DFT results

compound & space group & system & method & remark & result & experimental value \\
\hline
wolframite-type magnesium molybdate & - & (0 0 1) facet, 7.3 Å thick layer & TM & - & valence band maximum below the vacuum level 7.19 eV & - \\
TlAt (thallium astatide) & Fm-3m, No. 225 & (0 0 1) facet, 3.5 Å thick layer & LDA & doubtful: it includes the strain energy of another functional's geometry & E_surf 0.19 J m⁻² & - \\
ReSe4W & Pmmn, No. 59 & 2D sheet, 1L & r²SCAN+D3(BJ) & - & WF 4.38 eV & - \\
As3Au5Ba2 & P-4m2, No. 115 & - & PBEsol & - & mean atomic volume 23.5 Å3/atom & - \\
ordered GeS0.25Se0.75 & - & substitutional B impurity at the Ge site (site 3 of 4) in a sheet, substitution level 1/16 & HSE06 & doubtful & theoretical maximum gap around the Fermi energy 0.500 eV; net magnetic moment of the simulation cell (spin only) 1 Bohr magnetons & - \\
CsMnBr3 (cesium manganese bromide) & P6_3/mmc, No. 194 & - & PBEsol & not the ground state & mean atomic volume 31.5 Å3/atom & volume 32.76 Å³/atom (diffraction) \\
Ga4Al4N7As & Cm & Si substituting for Al (site 1 of 4), 1 in 8 & PBEsol & - & DOS near EF (about ±0.4 eV) 0.104 states/eV per atom & - \\
GeMnSe4 & P2/m, No. 10 & - & r2SCAN & - & theoretical E_gap 0.00 eV & - \\
Sc3SeSi & - & film, in (100) orientation,, ~15 Å thick, indexed on the ordered crystal's axes, outermost Sc replaced by Ga & HISS & doubtful: this k-mesh is coarse for a metal & WF 4.71 eV & - \\
NY5 & R-3m, No. 166 & (11-20) facet, 5.2 Å thick layer & PBEsol & - & E_surf 1.29 J m⁻² & - \\
PdNiGe & P4/nmm & - & PBEsol & - & a 3.583 Å; cell parameter along the c axis 6.211 Å & a = 3.595, c = 6.272 Å (PbFCl type, X-ray diffraction) \\
ordered Ba0.5Ca0.5As0.5P0.5 & P3m1, No. 156 & - & HSE06 & - & Debye temperature (elastic) 279.2 K & - \\